r²SCAN gives SrMoMnP2 in I-4m2, #119 a saturation magnetization of 0.38 T and a spin polarization at EF of -24 %. r2SCAN+U gives Cs2RbNpCl6 in P21/c, #14 a saturation magnetization of 0.12 T. r2SCAN+rVV10 gives Sr3EuCl8 in I4/mmm, #139 a saturation magnetization of 0.24 T. r²SCAN gives Cu3V(PO4)4 in Pm a saturation magnetization of 0.087 T and a spin polarization at EF of -100 %. r2SCAN+rVV10 gives Cs4AcU3Se8 in R-3m a saturation magnetization of 0.19 T. r²SCAN predicts that ZrMn4Pt15 in P4/mmm, #123 has a saturation magnetization of 0.71 T and a spin polarization at EF of 21 %. r²SCAN predicts that MnAuSn in F-43m has a saturation magnetization of 0.77 T and a spin polarization at EF of 25 %. As measured, it has a saturation moment per atom of 1.267 μB (saturation magnetisation). r2SCAN+rVV10 gives K3Ac3PaS8 in R-3m, #166 a saturation magnetization of 0.024 T. r2SCAN+U gives Mg2CrSbO6 in P21/m, #11 a saturation magnetization of 0.34 T. r²SCAN predicts that NbFeNi2 in I4/mmm, #139 has a saturation magnetization of 0.52 T and a spin polarization at EF of -45 %. r2SCAN+rVV10 predicts that Rb2Cr2US6 in C2/m has a saturation magnetization of 0.34 T. r2SCAN+U predicts that Rb2PuTa2O7 in I4/mmm has a saturation magnetization of 0.35 T and a spin polarization at EF of 81 %. r2SCAN+rVV10 gives Ag2AlGeSe4 in I-4, #82 a saturation magnetization of 0.042 T and a spin polarization at EF of 22 %. r²SCAN gives RbK2PtO2 in Pnnm a saturation magnetization of 0.084 T. r²SCAN predicts that Ce4AmN5 in I4/mmm has a saturation magnetization of 0.64 T and a spin polarization at EF of 70 %. r²SCAN gives Sr2PuHfN4 in P2/m, #10 a saturation magnetization of 0.38 T. r²SCAN predicts that Ca5Ga2Al in I4/mcm, #140 has a saturation magnetization of 0.006 T and a spin polarization at EF of 9 %. r²SCAN predicts that Y5Al4 in C2/m, #12 has a saturation magnetization of 0.064 T and a spin polarization at EF of 24 %. r2SCAN+rVV10 gives Rb2AgCrSe4 in Fddd, #70 a saturation magnetization of 0.049 T and a spin polarization at EF of 100 %. r²SCAN gives ordered Cs0.5Li0.5RuO4 in C2/m, #12 a saturation magnetization of 0.11 T and a spin polarization at EF of 100 %. r²SCAN predicts that YCo4B in P6/mmm, #191 has a saturation magnetization of 0.71 T and a spin polarization at EF of -24 %. As measured, it has a saturation moment per atom of 0.442 μB (CeCo4B type, 4.2 K). r2SCAN+U predicts that In3UCl7 in Cm, #8 has a saturation magnetization of 0.066 T. r²SCAN gives CdMnPtO6 in P-31c, #163 a saturation magnetization of 0.11 T and a spin polarization at EF of 98 %. r²SCAN predicts that Y5Ni2Al in I4/mcm, #140 has a saturation magnetization of 0.025 T and a spin polarization at EF of 10 %. r2SCAN+rVV10 predicts that CsCl-type CeTe has a saturation magnetization of 0.37 T and a spin polarization at EF of 66 %. r2SCAN+rVV10 predicts that Na2CeInSe4 in P2/m has a saturation magnetization of 0.054 T and a spin polarization at EF of 83 %. r²SCAN gives YFeSb2 in P4/nmm, #129 a saturation magnetization of 0.39 T and a spin polarization at EF of -49 %. r²SCAN predicts that K3AmF7 in Cm, #8 has a saturation magnetization of 0.28 T. r2SCAN+rVV10 gives RbMnUSe3 in Cmcm, #63 a saturation magnetization of 0.13 T and a spin polarization at EF of -100 %. r2SCAN+rVV10 gives Fr2LiGdCl6 in Fm-3m, #225 a saturation magnetization of 0.28 T. r2SCAN+rVV10 predicts that RbEuBr3 in I4/mcm, #140 has a saturation magnetization of 0.43 T. r2SCAN+U gives CdNp2F11 in Ibam, #72 a saturation magnetization of 0.25 T and a spin polarization at EF of 100 %.